Within PBEsol, defect chalcopyrite cadmium gallium telluride ((100) biaxial strain, ε = +1%) is found to have a lattice constant c of 11.91 Å, a density of 5.707 g/cm³, a mean distance to the nearest neighbour of 2.664 Å, a shortest distance from Cd to its first shell of neighbours of 2.816 Å, a longest distance from Cd to its first shell of neighbours of 2.817 Å and a strain normal to the (100) plane of -1.003 %. In experiments on unstrained CdGa2Te4 (defect chalcopyrite, I-4), a = 6.093, c = 11.81 Å (298 K) and the density is 5.77 g/cm³. Within PBEsol, MnFeNi2 (space group I-4m2) (+0.75% uniaxial strain along [100]) (remark: not the ground state; doubtful: the cells may be in different spin or electronic states, so their differences needn't come from the stated change) is found to have a lattice constant c of 7.331 Å, a density of 8.467 g/cm³, a mean distance to the nearest neighbour of 2.471 Å, a shortest distance from Mn to its first shell of neighbours of 2.471 Å, a longest distance from Mn to its first shell of neighbours of 2.534 Å and a mean transverse strain of 4.078 %. tetragonal BaFCl (space group P4/nmm) ((100) biaxial strain, ε = -1.5%) was studied in PBEsol, where its lattice constant c equals 7.050 Å, its density equals 4.804 g/cm³, its mean distance to the nearest neighbour equals 2.767 Å, its shortest distance from F to its first shell of neighbours equals 2.591 Å, its longest distance from F to its first shell of neighbours equals 2.631 Å and its strain normal to the (100) plane equals 1.307 %. In the lab, unstrained BaFCl (P4/nmm) shows c = 7.225 Å. In the lab, unstrained BaFCl (tetragonal, P4/nmm) shows a density of 4.51 g/cm³ (291 K). Within PBE, tetragonal Ba2RuSnO6 (space group P4/mmm) (+1% uniaxial strain parallel to [100]) is found to have a lattice constant c of 4.083 Å, a density of 6.988 g/cm³, a mean distance to the nearest neighbour of 2.215 Å, a shortest distance from O to its first shell of neighbours of 2.041 Å, a longest distance from O to its first shell of neighbours of 2.104 Å and a mean transverse strain of -0.229 %. Within PBE+D3(BJ), trigonal BeCl2 (beryllium dichloride) (space group P-3m1) (+0.8% uniaxial strain parallel to [1-100]) (remark: doubtful) is found to have a lattice constant c of 5.750 Å. tetragonal TiWRuAl2 (space group I4mm) (-1% uniaxial strain parallel to [100]) was studied in r²SCAN, where its lattice constant c equals 15.21 Å, its density equals 8.713 g/cm³, its mean distance to the nearest neighbour equals 2.631 Å, its shortest distance from W to its first shell of neighbours equals 2.669 Å, its longest distance from W to its first shell of neighbours equals 3.202 Å and its mean transverse strain equals 0.438 %. Within PBE, In3Ga3N4As2 (space group P3m1) (+1% biaxial strain in the (10-10) plane) is found to have a lattice constant c of 18.34 Å, a density of 5.878 g/cm³, a mean distance to the nearest neighbour of 2.199 Å, a shortest distance from As to its first shell of neighbours of 2.375 Å, a longest distance from As to its first shell of neighbours of 2.550 Å and a strain normal to the (10-10) plane of -0.757 %. Within PBEsol, orthorhombic PbGeO2 (space group Cmc21) (remark: doubtful) is found to have a lattice constant c of 10.68 Å. Within PBE+D3(BJ), tetragonal ZnHgI4 (space group P-4m2) (-2.4% uniaxial strain parallel to [100]) is found to have a lattice constant c of 12.71 Å, a density of 5.735 g/cm³, a mean distance to the nearest neighbour of 2.728 Å, a shortest distance from I to its first shell of neighbours of 2.633 Å, a longest distance from I to its first shell of neighbours of 2.819 Å and a mean transverse strain of 0.663 %. CoCu (space group P-6m2) (+1.5% biaxial strain in the (10-10) plane) was studied in PBEsol, where its lattice constant c equals 4.246 Å, its density equals 9.106 g/cm³, its mean distance to the nearest neighbour equals 2.448 Å, its shortest distance from Co to its first shell of neighbours equals 2.448 Å, its longest distance from Co to its first shell of neighbours equals 2.564 Å and its strain normal to the (10-10) plane equals -1.193 %. hexagonal Mo3TlTe3 (space group P63/m) (+0.75% uniaxial strain parallel to [11-20]) was studied in PBEsol, where its lattice constant c equals 4.557 Å, its density equals 8.309 g/cm³, its mean distance to the nearest neighbour equals 2.831 Å, its shortest distance from Mo to its first shell of neighbours equals 2.639 Å, its longest distance from Mo to its first shell of neighbours equals 2.847 Å and its mean transverse strain equals -0.171 %. In the lab, unstrained Mo3TlTe3 (P63/m) shows c = 4.591 Å. Within PBE, tetragonal Ba2FeTaO6 (barium iron tantalate) (space group P4/mmm) (-1.2% uniaxial strain parallel to [100]) (remark: not the ground state) is found to have a lattice constant c of 8.587 Å, a density of 7.290 g/cm³, a mean distance to the nearest neighbour of 2.157 Å, a shortest distance from Ba to its first shell of neighbours of 2.796 Å, a longest distance from Ba to its first shell of neighbours of 3.087 Å and a mean transverse strain of 0.382 %. Cu2CdGeTe4 (space group I-4) (+0.75% biaxial strain in the (110) plane) was studied in PBE, where its lattice constant c equals 12.50 Å, its density equals 5.707 g/cm³, its mean distance to the nearest neighbour equals 2.640 Å, its shortest distance from Ge to its first shell of neighbours equals 2.700 Å, its longest distance from Ge to its first shell of neighbours equals 2.709 Å and its strain normal to the (110) plane equals -0.588 %. In the lab, unstrained Cu2CdGeTe4 (stannite, I-42m) shows a density of 6.12 g/cm³ (300 K, X-ray). Within PBEsol, trigonal CuAgInSn (space group P3m1) ((10-10) biaxial strain, ε = +1%) is found to have a lattice constant c of 5.307 Å, a density of 8.034 g/cm³, a mean distance to the nearest neighbour of 2.610 Å, a shortest distance from Cu to its first shell of neighbours of 2.578 Å and a strain normal to the (10-10) plane of -1.088 %. Within PBEsol, tetragonal La2ScAlO6 (space group I4/m) ((100) biaxial strain, ε = +1%) is found to have a lattice constant c of 7.931 Å, a density of 6.169 g/cm³, a mean distance to the nearest neighbour of 2.040 Å, a shortest distance from Sc to its first shell of neighbours of 2.060 Å, a longest distance from Sc to its first shell of neighbours of 2.078 Å and a strain normal to the (100) plane of -0.754 %. Within r²SCAN, ScPb2NbO6 (space group Pmm2) (-1.6% uniaxial strain along [010]) (remark: doubtful) is found to have a lattice constant c of 4.346 Å and a shortest distance from Nb to its first shell of neighbours of 1.811 Å. GaAlNP (space group P3m1) (-1% biaxial strain in the (10-10) plane) was studied in PBEsol, where its lattice constant c equals 5.758 Å, its density equals 3.850 g/cm³, its mean distance to the nearest neighbour equals 2.024 Å, its shortest distance from Al to its first shell of neighbours equals 1.878 Å, its longest distance from Al to its first shell of neighbours equals 1.878 Å and its strain normal to the (10-10) plane equals 1.020 %. Within PBE, rhombohedral GaAl (space group R-3m) (remark: doubtful) is found to have a lattice constant c of 13.98 Å. Within r²SCAN, tetragonal Fe4Co5Ni (space group P4/mmm) (-1.5% uniaxial strain parallel to [100]) is found to have a lattice constant c of 14.13 Å, a density of 8.549 g/cm³, a mean distance to the nearest neighbour of 2.428 Å, a shortest distance from Co to its first shell of neighbours of 2.409 Å, a longest distance from Co to its first shell of neighbours of 2.846 Å and a mean transverse strain of 0.553 %. Mo2Cr2CN3 (space group P3m1) (+1.5% biaxial strain in the (10-10) plane) was studied in PBE (remark: doubtful), where its lattice constant c equals 11.00 Å, its density equals 7.702 g/cm³, its mean distance to the nearest neighbour equals 2.091 Å, its shortest distance from C to its first shell of neighbours equals 2.053 Å, its longest distance from C to its first shell of neighbours equals 2.192 Å and its strain normal to the (10-10) plane equals -0.827 %. Within PBEsol, K2As2SnS6 (space group P-3) (-1.5% uniaxial strain along [11-20]) is found to have a lattice constant c of 7.237 Å, a density of 3.246 g/cm³, a mean distance to the nearest neighbour of 2.460 Å, a shortest distance from S to its first shell of neighbours of 2.277 Å, a longest distance from S to its first shell of neighbours of 2.575 Å and a mean transverse strain of 0.476 %. As measured, unstrained K2As2SnS6 (P-3) has a = 6.717, c = 7.204 Å (293 K, diffraction). As measured, unstrained K2As2SnS6 (phase not stated) has a density of 3.18 g/cm³ (calculated from X-ray cell). NiCu5 (space group P4/mmm) (+0.5% uniaxial strain along [100]) was studied in PBEsol, where its lattice constant c equals 10.58 Å, its density equals 9.324 g/cm³, its mean distance to the nearest neighbour equals 2.492 Å, its shortest distance from Ni to its first shell of neighbours equals 2.472 Å, its longest distance from Ni to its first shell of neighbours equals 2.523 Å and its mean transverse strain equals -0.176 %. tetragonal NbCrN2 (space group P4/mmm) (-1.5% uniaxial strain parallel to [100]) was studied in PBEsol, where its lattice constant c equals 4.231 Å, its density equals 7.485 g/cm³, its mean distance to the nearest neighbour equals 2.116 Å, its shortest distance from Nb to its first shell of neighbours equals 2.116 Å, its longest distance from Nb to its first shell of neighbours equals 2.129 Å and its mean transverse strain equals 0.399 %. tetragonal ThGeO4 (thorium orthogermanate) (space group I41/amd) (-3% uniaxial strain parallel to [100]) was studied in r²SCAN, where its lattice constant c equals 6.626 Å, its density equals 7.214 g/cm³, its mean distance to the nearest neighbour equals 1.841 Å, its shortest distance from O to its first shell of neighbours equals 1.751 Å, its longest distance from O to its first shell of neighbours equals 1.752 Å and its mean transverse strain equals 0.656 %. When unstrained ThGeO4 (I41/amd) is measured, a = 7.238, c = 6.53 Å (powder X-ray diffraction). When unstrained ThGeO4 (zircon (β), I41/amd) is measured, the density is 7.08 g/cm³ (directly measured density). hexagonal Zr2Fe3Ga (space group P63/mmc) ((10-10) biaxial strain, ε = +0.8%) was studied in PBEsol, where its lattice constant c equals 8.119 Å, its density equals 8.067 g/cm³, its mean distance to the nearest neighbour equals 2.570 Å, its shortest distance from Fe to its first shell of neighbours equals 2.381 Å, its longest distance from Fe to its first shell of neighbours equals 2.917 Å and its strain normal to the (10-10) plane equals -0.527 %. Within PBEsol, tetragonal MnFePtCo (space group P4mm) ((100) biaxial strain, ε = +2.4%) (remark: doubtful) is found to have a lattice constant c of 6.727 Å, a density of 11.86 g/cm³, a mean distance to the nearest neighbour of 2.506 Å, a shortest distance from Co to its first shell of neighbours of 2.421 Å, a longest distance from Co to its first shell of neighbours of 2.815 Å and a strain normal to the (100) plane of -1.928 %. zircon-type cerium(III) vanadate ((100) biaxial strain, ε = -0.8%) was studied in PBE, where its lattice constant c equals 6.424 Å, its density equals 4.874 g/cm³, its mean distance to the nearest neighbour equals 1.842 Å, its shortest distance from Ce to its first shell of neighbours equals 2.377 Å, its longest distance from Ce to its first shell of neighbours equals 2.502 Å and its strain normal to the (100) plane equals 0.398 %. Measurements on unstrained CeVO4 (kusuite, tetragonal, I41/amd) find a density of 4.76 g/cm³. Measurements on unstrained CeVO4 (zircon, I41/amd) find a = 7.399, c = 6.482 Å (powder XRD). hexagonal HfMo2N3 (space group P63/mmc) ((11-20) biaxial strain, ε = +3%) was studied in r²SCAN, where its lattice constant c equals 17.72 Å, its density equals 10.38 g/cm³, its mean distance to the nearest neighbour equals 2.233 Å, its shortest distance from Hf to its first shell of neighbours equals 2.279 Å, its longest distance from Hf to its first shell of neighbours equals 2.298 Å and its strain normal to the (11-20) plane equals -1.972 %. Within PBE, BaCa2PbO (space group P4/mmm) (+1% biaxial strain in the (100) plane) is found to have a lattice constant c of 5.464 Å, a density of 5.290 g/cm³, a mean distance to the nearest neighbour of 2.763 Å, a shortest distance from Ca to its first shell of neighbours of 2.493 Å, a longest distance from Ca to its first shell of neighbours of 2.539 Å and a strain normal to the (100) plane of -0.835 %. Within PBEsol, tetragonal MnCoPd3Ni3 (space group P-4m2) ((100) biaxial strain, ε = +1.5%) is found to have a lattice constant c of 7.544 Å, a density of 10.10 g/cm³, a mean distance to the nearest neighbour of 2.574 Å, a shortest distance from Mn to its first shell of neighbours of 2.578 Å, a longest distance from Mn to its first shell of neighbours of 2.628 Å and a strain normal to the (100) plane of -1.993 %. monoclinic MoTiSe3Te (space group P21/m) (-1% uniaxial strain parallel to [100]) was studied in rev-vdW-DF2 (remark: doubtful), where its lattice constant c equals 12.55 Å. 2H-AuAlO2 (space group P63/mmc) ((0001) biaxial strain, ε = +0.5%) was studied in PBEsol (remark: doubtful), where its lattice constant c equals 12.25 Å.